Simulation summary

At the DFT-PBE level, SnSi₄C₅ (Imm2) (-3% biaxial strain in the (001) plane) shows an a-axis lattice constant of 3.089 Å, a lattice parameter b of 15.52 Å, a c-axis length of 4.608 Å, a density ρ of 4.378 g/cm^3, an average nearest-neighbor distance of 1.890 Å and a shortest center-to-vertex distance in the Sn coordination polyhedron of 2.103 Å.

At the DFT (LDA) level, ScP (Fm-3m) shows an average volume per atom of 17.7 A^3/atom. When ScP (Fm-3m) is measured, the volume is 18.74 Å³/atom (diffraction).

According to DFT-PBEsol, SnSiO₄ (I4̄) (-0.5% biaxial strain in the (110) plane) has an a-axis lattice constant of 5.257 Å, a c-axis length of 7.711 Å, a density ρ of 3.285 g/cm^3, an average nearest-neighbor distance of 1.686 Å, a shortest center-to-vertex distance in the O coordination polyhedron of 1.635 Å and a maximum first-shell O–neighbour separation r_max of 1.635 Å.

At the DFT-PBE level, Li₂HOI (Pnma) (+5.4% shear strain between [100] and [010]) shows a static dielectric constant of 5.0.